HSE06+D3 predicts that InSn3 (I-42d) has a cell volume per atom of 25.8 Å³ per atom.
DFT-HSE06 gives orthorhombic LiCsO (#64) a cell volume per atom of 23.5 Å³ per atom.
r2SCAN+D4 predicts that triclinic Ta2VO15As3 (#2) has a cell volume per atom of 11.9 Å³ per atom.
DFT-HSE06 predicts that clinoenstatite (MgSiO3) (#14) has a cell volume per atom of 10.5 Å³ per atom. In the lab, MgSiO3 (P21/c) shows a volume of 10.45 Å³/atom (diffraction).
DFT-r2SCAN gives tetragonal RuSn2SrBa3O10 (#129) a cell volume per atom of 14.4 Å³ per atom.
DFT-r2SCAN gives orthorhombic Cu2GeSe2S (#44) a cell volume per atom of 20.4 Å³ per atom.
HSE06+D3 predicts that orthorhombic Cd6S6HCl (#26) has a cell volume per atom of 23.4 Å³ per atom.
DFT-HSE06 gives rhombohedral Bi2Sr7O12 (#155) a cell volume per atom of 16.3 Å³ per atom.
r2SCAN+rVV10 gives NaHoSnGeTe4 (P2/m) a cell volume per atom of 30.5 Å³ per atom.
DFT-r2SCAN gives Pd8Zn4Al4H (P4mm) (no spin) a cell volume per atom of 13.5 Å³ per atom.
DFT-r2SCAN predicts that α-Na3SbS4 has a cell volume per atom of 23.3 Å³ per atom. In the lab, it shows a volume of 23.39 Å³/atom (diffraction).
DFT-r2SCAN gives triclinic Ba20OTe19 (#2) a cell volume per atom of 43.8 Å³ per atom.
DFT-r2SCAN gives Ta2NbHg (P4/nmm) a cell volume per atom of 18.8 Å³ per atom.
HSE06+D3 gives orthorhombic WO5PF (#63) a cell volume per atom of 15.8 Å³ per atom.
DFT-r2SCAN predicts that rhombohedral W10Ba13O39 (#166) has a cell volume per atom of 13.9 Å³ per atom.
r2SCAN+rVV10 gives trigonal YGd2O3BrF2 (#164) a cell volume per atom of 16.2 Å³ per atom.